How well do first-principles methods describe KBe2(BO3)F2 (R32)?

Lattice thermal conductivity at 300 K: calculated: PBEsol 2.945 W/(m K); PET-OMAD-S (machine-learned potential) 2.708 W/(m K); r2SCAN 3.2 W/(m K) | measured: 2.5 W/(m K) (thermal conductivity, single crystal)
Bulk modulus: calculated: r²SCAN+rVV10 55 GPa; r2SCAN 53.7 GPa | measured: 32 GPa (synchrotron powder XRD to 9.7 GPa)
Band gap: calculated: LDA 6.00 eV; mBEEF 6.98 eV; mBJ 10.12 eV; PBE+D3(BJ) 6.29 eV; GW (G0W0@PBE) 9.27 eV; PBEsol 6.16 eV; HSE06@PBE 8.03 eV; HSE06 8.14 eV; WC 6.37 eV; PBE 6.28 eV; GW (G0W0@r²SCAN) 10.14 eV; MN12-SX 7.68 eV; PBE0 8.91 eV; r2SCAN 6.95 eV | measured: 9.7 eV (optical gap, 7 K, lowest)
Volume: calculated: PBEsol 11.85 Å³/atom; HSE06 12.08 Å³/atom; LDA 10.77 Å³/atom; r²SCAN+rVV10 11.2 Å³/atom; MACE-MPA-0 (machine-learned potential) 12.78 Å³/atom; PET-OMAD-S (machine-learned potential) 11.95 Å³/atom; SevenNet-l3i5 (machine-learned potential) 12.43 Å³/atom; r2SCAN 11.64 Å³/atom; r²SCAN+D3(BJ) 11.05 Å³/atom; mBEEF 11.93 Å³/atom; PET-MAD-S 1.6 (machine-learned potential) 11.63 Å³/atom; PET-OMat-S (machine-learned potential) 12.47 Å³/atom | measured: 11.78 Å³/atom (diffraction)
Density: calculated: r²SCAN+rVV10 2.53 g/cm³; PBEsol 2.397 g/cm³; r2SCAN 2.44 g/cm³ | measured: 2.4 g/cm³ (single crystal); 2.41 g/cm³ (single crystal)
Lattice constant c: calculated: r2SCAN 18.52 Å; PBEsol 18.8 Å | measured: 18.744 Å
Lattice constant a: calculated: r2SCAN 4.426 Å; PBEsol 4.432 Å | measured: 4.427 Å